DFT results

According to BLYP, 3R β-CuCNS in R3m, #160 (+1% [11-20] uniaxial strain) has an average volume per atom of 18.8 Å^3/atom. Experimentally, unstrained CuCNS (Pbca) has a volume of 16.53 Å³/atom (diffraction). According to HSE06, CsGaSbH in P3m1, #156 has a computed band gap of 1.29 eV. At the HSE06 level, MnFe<sub>2</sub>Pt in R-3m, #166 (remark: not the ground state) shows a computed band gap of 0.00 eV. According to WC, Sr<sub>3</sub>CaBr<sub>8</sub> in I4/mmm, #139 (+3% [001] uniaxial strain) has an energy difference ΔE with respect to the unstrained lattice of 5.316 meV atom⁻¹ and an applied uniaxial stress (σ > 0 for tension) of 1.786 GPa. At the r²SCAN level, Pb<sub>5</sub>CdSe<sub>6</sub> in C2/m, #12 shows an E<sub>f</sub> of -0.67 eV per atom. At the PBEsol level, MgZn3Si4O12 in C2 shows an ε<sub>∞</sub> (isotropic average) of 2.642 and an orientationally averaged refractive index in the long-wavelength limit of 1.625. According to PBEsol, Ni<sub>4</sub>InAl<sub>3</sub> in P4/mmm, #123 has an E<sub>f</sub> of -0.53 eV per atom. According to LDA, barium zirconate in R-3, #148 has an average volume per atom of 15.7 Å^3/atom. In the lab, BaZrO3 (Pm-3m) shows a volume of 14.73 Å³/atom (diffraction). According to PBEsol, Pd<sub>9</sub>AlIn<sub>2</sub> in Immm, #71 (remark: without LO-TO splitting) has a highest Γ-point phonon frequency of 252 cm⁻¹. At the PBEsol level, CdGaAsO in R3m, #160 shows a mean density of states in a window of roughly ±0.2 eV centred on E<sub>F</sub> of 0.106 states/eV per atom. At the PBEsol level, Ni<sub>2</sub>AgAl<sub>3</sub> in P4/mmm, #123 shows a mean density of states in a window of roughly ±0.2 eV centred on E<sub>F</sub> of 0.318 states/eV per atom, a directionally averaged bare plasma frequency of 7.031 eV, an intraband plasma frequency ω<sub>p</sub> (E ∥ ab) of 7.042 eV, an unscreened plasma frequency along c of 7.010 eV, a mean ρ<sub>0</sub> × λ over crystal directions of 8.918 10⁻¹⁶ Ω m² and a ρλ figure of merit for basal-plane transport of 8.727 10⁻¹⁶ Ω m². At the r²SCAN level, Fr<sub>2</sub>NbSeI<sub>3</sub>Cl<sub>2</sub> in Cm, #8 shows a CBM effective mass of 1.38 m₀. According to SCAN, YGaSe<sub>2</sub> in R-3m, #166 (remark: doubtful: it includes the strain energy of another functional's geometry) has an E<sub>f</sub> of -1.39 eV per atom. According to r²SCAN, Mo<sub>3</sub>Sb in Pm-3n, #223 has a minimum optical phonon frequency ω<sub>min</sub> at the Γ point (imaginary modes negative) of 107.6 cm⁻¹. According to PET-OMat-S (machine-learned potential), Mn<sub>2</sub>FeCoAl<sub>8</sub> in I4/mmm, #139 (remark: without LO-TO splitting) has a highest Γ-point phonon frequency of 421 cm⁻¹. According to PBEsol, ScGa<sub>2</sub>AlN<sub>4</sub> in P-4m2, #115 has an ε<sub>s</sub> of 11.0. At the HSEsol level, 3R-silver indium oxide (-2.4% [1-100] uniaxial strain) shows an average volume per atom of 14.2 Å^3/atom. In the lab, unstrained AgInO2 (R-3m) shows a volume of 14.63 Å³/atom (diffraction). According to HISS, delafossite ScCuO<sub>2</sub> in R-3m, #166 has a minimum optical phonon frequency ω<sub>min</sub> at the Γ point (imaginary modes negative) of 143.2 cm⁻¹. According to rVV10, TaCu<sub>3</sub> in Pm-3m, #221 has an E<sub>f</sub> of 0.33 eV per atom. According to r²SCAN, K<sub>2</sub>SnSeTe in P2<sub>1</sub>/m, #11 has an E<sub>f</sub> of -0.98 eV per atom. At the PBEsol+SOC level, copper selenite in P-1, #2 (8 GPa) (remark: not the ground state) shows a net magnetization of 0.20 μB per atom. When CuSeO3 (Pnma) at ambient pressure is measured, the saturation moment per atom is 0.14 μB (powder, magnetometry). At the LDA level, Pb<sub>2</sub>CdO<sub>2</sub>I<sub>2</sub> in C2/m, #12 shows a bulk modulus K of 35 GPa. According to r²SCAN, Mg2Hg5S7 in R3m has a computed lowest direct band-gap energy E<sub>dir</sub> of 0.425 eV. At the LDA level, CaZn<sub>2</sub>GaSi in I4mm, #107 shows a minimum optical phonon frequency ω<sub>min</sub> at the Γ point (imaginary modes negative) of 83.59 cm⁻¹. According to PET-OMat-S (machine-learned potential), Ru<sub>4</sub>Ni<sub>2</sub>AlGa<sub>5</sub> in I4mm, #107 has a transverse elastic wave velocity in the polycrystal of 2.890 km/s and a Debye temperature from elastic constants of 405.1 K. According to HSE06, BeAg2GeO4 in I-4, No. 82 has a computed band gap of 2.21 eV. According to DD-r²SCANH, MgCd3Zn2Se6 in P3m1 (+2.4% biaxial strain in the (11-20) plane) has a computed lowest direct band-gap energy E<sub>dir</sub> of 2.035 eV. At the PBEsol level, SrHgSn in P6<sub>3</sub>mc, #186 (+1% [0001] uniaxial strain) shows a mean density of states in a window of roughly ±0.2 eV centred on E<sub>F</sub> of 0.146 states/eV per atom, an energy difference ΔE with respect to the unstrained lattice of 0.361 meV atom⁻¹ and an applied uniaxial stress (σ > 0 for tension) of 0.398 GPa. According to PBEsol, BaSrPtGe in R3m, #160 (remark: without LO-TO splitting) has a highest Γ-point phonon frequency of 191 cm⁻¹. According to r²SCANh, Na<sub>2</sub>YAgI<sub>6</sub> in R3, #146 has a computed band gap of 4.09 eV. According to N12, LaAu4Zn in F-43m has an average volume per atom of 20.3 Å^3/atom. At the PBEsol level, AuPd<sub>2</sub>Sn in P4/mmm, #123 shows an E<sub>f</sub> of -0.39 eV per atom.